DFT results

* Zn3HgTe4 in P-43m: PBEsol polycrystalline shear modulus in the Voigt-Reuss-Hill approximation 20.40 GPa, Young's modulus (Voigt–Reuss–Hill average) 53.60 GPa, ω_max(Γ) of the simulation cell 176.3 cm-1, enthalpy of mixing ΔH_mix from the F-43m end members ZnTe and HgTe 10.11 meV/atom, Poisson's ratio (Hill) 0.314, v_L (polycrystal) 3.430 km/s
* ZnTe, (111) biaxial strain, ε = +1%: PBEsol polycrystalline shear modulus in the Voigt-Reuss-Hill approximation 24.01 GPa, Young's modulus (Voigt–Reuss–Hill average) 61.87 GPa, elastic strain energy 1.084 meV/atom, Poisson's ratio (Hill) 0.288, v_L (polycrystal) 3.776 km/s; vs observed: ZnTe (F-43m): Young's modulus 61 GPa (literature aggregate value); unstrained ZnTe (F-43m): shear modulus 23.5 GPa, Poisson's ratio 0.3 (isotropic average of measured elastic constants), longitudinal speed of sound 3.8 km/s (298 K)
* Mg4SiGe in P4/mmm: PBEsol polycrystalline shear modulus in the Voigt-Reuss-Hill approximation 43.33 GPa, Young's modulus (Voigt–Reuss–Hill average) 102.7 GPa, ω_max(Γ) of the simulation cell 326.5 cm-1, enthalpy of mixing ΔH_mix from the Fm-3m end members Mg2Si and Mg2Ge 0.087 meV/atom, Poisson's ratio (Hill) 0.185, v_L (polycrystal) 6.598 km/s
* NbTa in Pm-3m: PET-OMat-S (machine-learned potential) polycrystalline shear modulus in the Voigt-Reuss-Hill approximation 18.18 GPa, Young's modulus (Voigt–Reuss–Hill average) 52.74 GPa, C11 225.3 GPa, C12 152.9 GPa, C44 11.02 GPa, Poisson's ratio (Hill) 0.450
* tetragonal CsO2: PET-OMAD-S (machine-learned potential) polycrystalline shear modulus in the Voigt-Reuss-Hill approximation 6.29 GPa, Young's modulus (Voigt–Reuss–Hill average) 17.40 GPa, C11 32.32 GPa, C12 27.85 GPa, C13 8.58 GPa, C33 70.67 GPa
* In4Sb3As in P-43m: PBEsol polycrystalline shear modulus in the Voigt-Reuss-Hill approximation 20.30 GPa, Young's modulus (Voigt–Reuss–Hill average) 52.99 GPa, ω_max(Γ) of the simulation cell 191.0 cm-1, enthalpy of mixing ΔH_mix from the F-43m end members InAs and InSb 14.84 meV/atom, Poisson's ratio (Hill) 0.305, empirical Vickers hardness estimate 3.066 GPa
* Sc2GaN3 in I4/mmm: PET-OMAD-S (machine-learned potential) polycrystalline shear modulus in the Voigt-Reuss-Hill approximation 148.4 GPa, Young's modulus (Voigt–Reuss–Hill average) 358.5 GPa, C11 408.6 GPa, C12 58.38 GPa, C13 136.1 GPa, C33 360.2 GPa
* NaCl-type RbI: PBE polycrystalline shear modulus in the Voigt-Reuss-Hill approximation 4.84 GPa, Young's modulus (Voigt–Reuss–Hill average) 12.38 GPa, C11 21.77 GPa, C12 3.20 GPa, C44 3.02 GPa; vs observed: shear modulus 4.9 GPa (polycrystal, 298 K), Young's modulus 13 GPa (polycrystal, 298 K), C11 25.4 GPa (rock-salt), C12 3.82 GPa (cubic, single crystal, 300 K), C44 2.78 GPa (cubic, single crystal, 300 K)
* NaAg3Cl4 in Pm-3m: PET-OMAD-S (machine-learned potential) polycrystalline shear modulus in the Voigt-Reuss-Hill approximation 10.81 GPa, Young's modulus (Voigt–Reuss–Hill average) 30.18 GPa, ω_max(Γ) of the simulation cell 212.7 cm-1, enthalpy of mixing ΔH_mix from the Fm-3m end members AgCl and NaCl -1.227 meV/atom, Poisson's ratio (Hill) 0.396, v_L (polycrystal) 3.556 km/s
* antifluorite Na2Se: PBEsol polycrystalline shear modulus in the Voigt-Reuss-Hill approximation 15.23 GPa, Young's modulus (Voigt–Reuss–Hill average) 38.00 GPa, C11 45.75 GPa, C12 14.83 GPa, C44 15.07 GPa
* AlIn3P4 in P-43m: PET-OMAD-S (machine-learned potential) polycrystalline shear modulus in the Voigt-Reuss-Hill approximation 31.90 GPa, Young's modulus (Voigt–Reuss–Hill average) 82.89 GPa, ω_max(Γ) of the simulation cell 387.8 cm-1, enthalpy of mixing ΔH_mix from the F-43m end members InP and AlP 8.503 meV/atom, Poisson's ratio (Hill) 0.299, empirical Vickers hardness estimate 4.817 GPa
* WSi in P-6m2: PET-OMAD-S (machine-learned potential) polycrystalline shear modulus in the Voigt-Reuss-Hill approximation 95.80 GPa, Young's modulus (Voigt–Reuss–Hill average) 251.3 GPa, C11 270.8 GPa, C12 144.4 GPa, C13 229.8 GPa, C33 410.5 GPa
* NaGe3 in Pm-3m: PBE+D3(BJ) polycrystalline shear modulus in the Voigt-Reuss-Hill approximation 19.13 GPa, Young's modulus (Voigt–Reuss–Hill average) 51.48 GPa, C11 77.00 GPa, C12 44.72 GPa, C44 21.43 GPa, Poisson's ratio (Hill) 0.345
* PdMgF6 in R-3: PET-OMAD-S (machine-learned potential) polycrystalline shear modulus in the Voigt-Reuss-Hill approximation 29.19 GPa, Young's modulus (Voigt–Reuss–Hill average) 67.63 GPa, C11 60.91 GPa, C12 -2.06 GPa, C13 31.06 GPa, C33 87.94 GPa
* pyrite FeS2: PBEsol polycrystalline shear modulus in the Voigt-Reuss-Hill approximation 151.8 GPa, Young's modulus (Voigt–Reuss–Hill average) 356.7 GPa, C11 455.6 GPa, C12 46.28 GPa, C44 124.1 GPa; vs observed: shear modulus 132.5 GPa (pyrite, isotropic polycrystalline average), Young's modulus 286.8 GPa (pyrite, 298 K, average value), C11 361 GPa (cubic, single crystal), C12 31 GPa (single crystal, ultrasonic), C44 114 GPa (pyrite, single crystal, 298 K)
* rhombohedral YOF in R-3m: PET-OMAD-S (machine-learned potential) polycrystalline shear modulus in the Voigt-Reuss-Hill approximation 61.79 GPa, Young's modulus (Voigt–Reuss–Hill average) 161.2 GPa, C11 226.5 GPa, C12 95.49 GPa, C13 99.42 GPa, C33 194.6 GPa
* Ge, under an applied pressure of 6 GPa: PET-OMAD-S (machine-learned potential) polycrystalline shear modulus in the Voigt-Reuss-Hill approximation 40.54 GPa, Young's modulus (Voigt–Reuss–Hill average) 106.0 GPa, C11 129.1 GPa, C12 73.12 GPa, C44 51.95 GPa, Poisson's ratio (Hill) 0.307; vs observed: Ge (Fd-3m) at ambient pressure: shear modulus 53 GPa, Young's modulus 141 GPa (orientation average), C11 128.5 GPa, C44 66.8 GPa (single crystal, 298 K), Poisson's ratio 0.278 (close to -s12/s11, cube-axis value); Ge (diamond, Fd-3m) at ambient pressure: C12 48 GPa
* Mg2TiSiO6 in R3: PBEsol polycrystalline shear modulus in the Voigt-Reuss-Hill approximation 102.0 GPa, Young's modulus (Voigt–Reuss–Hill average) 258.6 GPa, ω_max(Γ) of the simulation cell 719.1 cm-1, enthalpy of mixing ΔH_mix from the R-3 end members MgTiO3 and MgSiO3 28.15 meV/atom, Poisson's ratio (Hill) 0.268, v_L (polycrystal) 9.133 km/s
* defect chalcopyrite ZnGa2Te4 in I-4: PBEsol polycrystalline shear modulus in the Voigt-Reuss-Hill approximation 21.56 GPa, Young's modulus (Voigt–Reuss–Hill average) 53.62 GPa, C11 52.62 GPa, C12 24.05 GPa, C13 26.28 GPa, C33 55.09 GPa
* Cd2MgS3 in Imm2: PBEsol polycrystalline shear modulus in the Voigt-Reuss-Hill approximation 17.68 GPa, Young's modulus (Voigt–Reuss–Hill average) 48.32 GPa, Poisson's ratio (Hill) 0.367, v_L (polycrystal) 4.591 km/s, v_t (polycrystal) 2.107 km/s
* rhombohedral Al4C3 in R-3m, at 8 GPa: PBEsol polycrystalline shear modulus in the Voigt-Reuss-Hill approximation 121.6 GPa, Young's modulus (Voigt–Reuss–Hill average) 302.2 GPa, C11 373.8 GPa, C12 151.3 GPa, C13 72.52 GPa
* GaBP2 in R3m, +2% biaxial strain in the (0001) plane: PBE+D3(BJ) polycrystalline shear modulus in the Voigt-Reuss-Hill approximation 75.83 GPa, Young's modulus (Voigt–Reuss–Hill average) 179.1 GPa, C11 180.6 GPa, C12 35.94 GPa, C13 39.78 GPa
* tetragonal MgH2, [001]–[100] shear strain: +2.25%: PBEsol polycrystalline shear modulus in the Voigt-Reuss-Hill approximation 32.53 GPa, Young's modulus (Voigt–Reuss–Hill average) 80.65 GPa, elastic strain energy 0.579 meV/atom, shear component of the stress tensor 0.820 GPa, Poisson's ratio (Hill) 0.240
* wurtzite ZnS in P63mc, wurtzite-type initial configuration: PET-OMAD-S (machine-learned potential) polycrystalline shear modulus in the Voigt-Reuss-Hill approximation 35.04 GPa, Young's modulus (Voigt–Reuss–Hill average) 91.02 GPa, total energy per atom referenced to the zinc-blende (B3) structure 2.23 meV/atom, Poisson's ratio (Hill) 0.299, v_L (polycrystal) 5.387 km/s, v_t (polycrystal) 2.886 km/s; vs observed: shear modulus 33.3 GPa (single crystal), Young's modulus 87.3 GPa (single crystal), Poisson's ratio 0.31 (single crystal); ZnS (F-43m): transverse speed of sound 2.78 km/s (from the shear modulus and density); ZnS (sphalerite, F-43m): longitudinal speed of sound 5.36 km/s
* rocksalt CsI: LDA polycrystalline shear modulus in the Voigt-Reuss-Hill approximation 5.16 GPa, Young's modulus (Voigt–Reuss–Hill average) 13.71 GPa, C11 34.37 GPa, C12 2.78 GPa, C44 1.86 GPa; vs observed: CsI (CsCl type, Pm-3m): shear modulus 7.3 GPa; CsI (cubic, Pm-3m): Young's modulus 18 GPa (polycrystal, 293 K)
* B2NP in Cm, uniaxial strain ε = +1.5% along [010]: PBE+D3(BJ) polycrystalline shear modulus in the Voigt-Reuss-Hill approximation 114.7 GPa, Young's modulus (Voigt–Reuss–Hill average) 284.9 GPa, elastic strain energy 3.467 meV/atom, applied uniaxial stress (σ > 0 for tension) 7.936 GPa, Poisson's ratio (Hill) 0.242
* hexagonal diamond Si in P63/mmc: PBEsol polycrystalline shear modulus in the Voigt-Reuss-Hill approximation 60.79 GPa, Young's modulus (Voigt–Reuss–Hill average) 149.9 GPa, C11 185.7 GPa, C12 53.62 GPa, C13 37.84 GPa; vs observed: Si (Fd-3m): shear modulus 66.5 GPa, Young's modulus 169 GPa (single crystal, bulk crystal)
* ScInYN3 in P3m1: PBEsol polycrystalline shear modulus in the Voigt-Reuss-Hill approximation 105.1 GPa, Young's modulus (Voigt–Reuss–Hill average) 265.1 GPa, C11 353.7 GPa, C12 112.4 GPa, C13 97.62 GPa
* rock-salt CdS in Fm-3m: PBEsol polycrystalline shear modulus in the Voigt-Reuss-Hill approximation 37.65 GPa, Young's modulus (Voigt–Reuss–Hill average) 98.34 GPa, total energy per atom referenced to the zinc-blende (B3) structure 82.64 meV/atom, Poisson's ratio (Hill) 0.306, v_L (polycrystal) 4.707 km/s, v_t (polycrystal) 2.489 km/s; vs observed: CdS (P63mc): Poisson's ratio 0.364 (isotropic average of measured elastic constants), transverse speed of sound 1.8 km/s (300 K); CdS (hexagonal, P63mc): shear modulus 15 GPa (polycrystal, 293 K), Young's modulus 42 GPa (293 K, polycrystal average from single-crystal data); CdS (hexagonal, point group 6mm, P63mc): longitudinal speed of sound 4500 m/s (single crystal, extensional mode)
* B1 KF: PET-OMAD-S (machine-learned potential) polycrystalline shear modulus in the Voigt-Reuss-Hill approximation 17.92 GPa, Young's modulus (Voigt–Reuss–Hill average) 45.15 GPa, C11 66.10 GPa, C12 13.95 GPa, C44 13.88 GPa, Poisson's ratio (Hill) 0.260; vs observed: shear modulus 16.4 GPa, Young's modulus 41 GPa, C11 64.8 GPa (single crystal, 300 K), C12 15 GPa (cubic, single crystal, 298 K), C44 12.8 GPa (rock salt, single crystal), Poisson's ratio 0.275 (isotropic average of measured elastic constants)
* TiTaMo2 in P4mm: MACE-MPA-0 (machine-learned potential) polycrystalline shear modulus in the Voigt-Reuss-Hill approximation 65.62 GPa, Young's modulus (Voigt–Reuss–Hill average) 178.2 GPa, C11 376.1 GPa, C12 137.9 GPa, C13 142.4 GPa, C33 291.4 GPa
* Be in P63/mmc, at 6 GPa: PET-OMAD-S (machine-learned potential) polycrystalline shear modulus in the Voigt-Reuss-Hill approximation 147.4 GPa, Young's modulus (Voigt–Reuss–Hill average) 328.0 GPa, C11 321.2 GPa, C12 57.51 GPa, C13 39.15 GPa, C33 356.5 GPa; vs observed: Be (P63/mmc) at ambient pressure: shear modulus 147 GPa, Young's modulus 289 GPa (293 K), C11 299 GPa (single crystal); Be (hcp, P63/mmc) at ambient pressure: C12 26.7 GPa (single crystal, 298 K), C13 14 GPa (single crystal, 298 K); Be (hexagonal, P63/mmc) at ambient pressure: C33 336 GPa (single crystal, 298 K, adiabatic)